DFT results

Compound	Symmetry	Case	Method	Remark	Result	measured
hexagonal ScRuGa	P-62m	neutral point defect Va_Ga (next to 3 Ru and 6 Sc), 27-atom cell	PBEsol	-	near-Fermi-level density of states (DOS, window half-width ≈ 0.4 eV) 0.558 states/eV per atom	-
triclinic TaTe4I	P-1	-	r²SCAN+D3(BJ)	-	cell parameter a 6.722 angstrom; length of lattice vector b 7.936 angstrom; lattice parameter c 8.536 angstrom	-
Mg2AlGaS5	C2/m	-	MACE-MPA-0+D3(BJ) (machine-learned potential)	-	bulk modulus 51 GPa	-
NaYSSe	R3m	(11-20) surface, 4.0 Å film	r²SCAN+D3(BJ)-ATM	-	conduction band minimum below the vacuum level 2.43 eV	-
orthorhombic Cs2Te3	Cmc21	-	PET-OMAD-S+D3(BJ) (machine-learned potential)	-	heat of formation -0.76 eV atom⁻¹	-
orthorhombic ordered Ta0.5Nb1.5C	Pmn21	neutral point defect Va_C (next to 4 Nb and 2 Ta), 24-atom cell	PBEsol	-	near-Fermi-level density of states (DOS, window half-width ≈ 0.4 eV) 0.549 states/eV per atom	-
tetragonal BaPt4Si4(100)	I4/m	4.2 Å film	optPBE-vdW	-	near-Fermi-level density of states (DOS, window half-width ≈ 0.2 eV) 0.577 states/eV per atom	-
rhombohedral La2SeF2Cl2	R-3m	freestanding sheet, 2 layers	r²SCAN+rVV10	-	ionization potential (IP) 7.01 eV	-
orthorhombic KTlSe3	Cmc21	-	HSE06	-	mean atomic volume 31.2 Å³/atom	-
Ru2PtGa4	I4/mmm	Ni substituting for Pt, 1 in 4	r²SCAN+rVV10	-	substitution energy 0.22 eV	-
orthorhombic FrCuO	Cmcm	-	HSE06	-	electron effective mass m* 0.79 m_e	-
tetragonal La3PtTe2	I4/mmm	-	TM	doubtful: it includes the strain energy of another functional's geometry	heat of formation -1.34 eV atom⁻¹	-
orthorhombic VNi5	Cmmm	-	MEAM (force field)	doubtful: it relaxed to a cell whose proportions differ from the given one's by over 8%	bulk modulus 196 GPa	-
Ga3AlN4	Fmm2	neutral O interstitial, 32-atom cell, from the pure elements	MACE-MPA-0 (machine-learned potential)	-	formation enthalpy 1.32 eV	-
monoclinic ScGa2AlO6(001)	C2/c	5.2 Å film	LDA	doubtful: it includes the strain energy of another functional's geometry	surface energy γ 1.41 J/m^2	-
AgNCO	Cmcm	Fe substituting for Ag, 1 in 8	DD-RSH-CAM	doubtful	calculated max. energy gap near E_F 1.544 eV	undoped AgNCO (Cmcm): optical gap = 4.0 eV (optical)
hexagonal Mo2AlN	P63/mmc	neutral point defect Al_Mo, 32-atom cell, from the pure elements	LDA	doubtful: it includes the strain energy of another functional's geometry	formation enthalpy -0.53 eV	-
trigonal LaAg3Sb2(10-10)	P-3m1	8.0 Å film	mBEEF	-	E_vac − E_F 4.27 eV	-
trigonal ordered Hf1.5Ti1.5CN2	P3m1	point defect W_Hf (site 3 of 3), 1 in 12	r²SCAN	-	near-Fermi-level density of states (DOS, window half-width ≈ 0.4 eV) 0.314 states/eV per atom	-
cubic MnFe2Si	Fm-3m	point defect Cr_Si, 1 in 8	r²SCAN+rVV10	doubtful: it includes the strain energy of another functional's geometry	substitution energy 2.90 eV	-
Mg2GeO4	Fddd	neutral Ge vacancy, 28-atom cell	PBEsol+SOC	-	total spin magnetic moment of the cell 4 μ_B; maximum site-projected spin moment 0.750 μ_B; max. abs. orbital moment on a single atom 0.004 μ_B	-
tetragonal Sr3Au2Sn	P4/mmm	-	r²SCAN+SOC	-	near-Fermi-level density of states (DOS, window half-width ≈ 0.2 eV) 0.547 states/eV per atom	-
ZrTiNb2I12	C2/m	-	rev-vdW-DF2	doubtful	energy of mixing ΔE_mix (reference states: ZrNbI6 and TiNbI6, both in space group P-31m) 0.372 meV/atom	-
HfTi3Pd2	P4mm	(110) surface, 8.8 Å film	HSE06	-	near-Fermi-level density of states (DOS, window half-width ≈ 0.2 eV) 0.656 states/eV per atom	-
Sc4H11F	Cm	neutral H vacancy (site 7 of 11), 32-atom cell	HSE06	doubtful: a label or description may not fit the structure that was computed	calculated max. energy gap near E_F 0.685 eV	-
MgScCrS4	Imma	-	mTASK	-	maximum site-projected spin moment 3.388 μ_B	-
InSn5	-	(010) thin film, about 14 Å thick ({110} on the underlying tetragonal axes)	AM05	-	calculated bandgap energy 0.00 eV	-
tetragonal Nb4WCr3N4	P4mm	neutral point defect Va_Cr (site 3 of 3), 48-atom cell, from the pure elements	SevenNet-0 (machine-learned potential)	-	formation enthalpy 2.00 eV	-
hexagonal URuAl	P-62m	neutral point defect Va_Ru (next to 6 Al and 3 U), 27-atom cell, from the pure elements	PBEsol	-	formation enthalpy 2.26 eV	-
tetragonal PtNi8	I4/mmm	-	PBEsol	-	polycrystalline transverse sound velocity 3.060 km s⁻¹; θ_D from elastic constants 458.3 K	-
monoclinic In3GaAl2N6	C2	point defect Cd_Al, 1 in 8	optB86b-vdW	doubtful: it includes the strain energy of another functional's geometry	substitution energy 5.39 eV	-
orthorhombic BaCa2MgSe4	Cmcm	point defect I_Se (next to 2 Mg), 6.25% I	r²SCAN	-	calculated max. energy gap near E_F 2.353 eV; calculated HOMO-LUMO gap 0.000 eV	-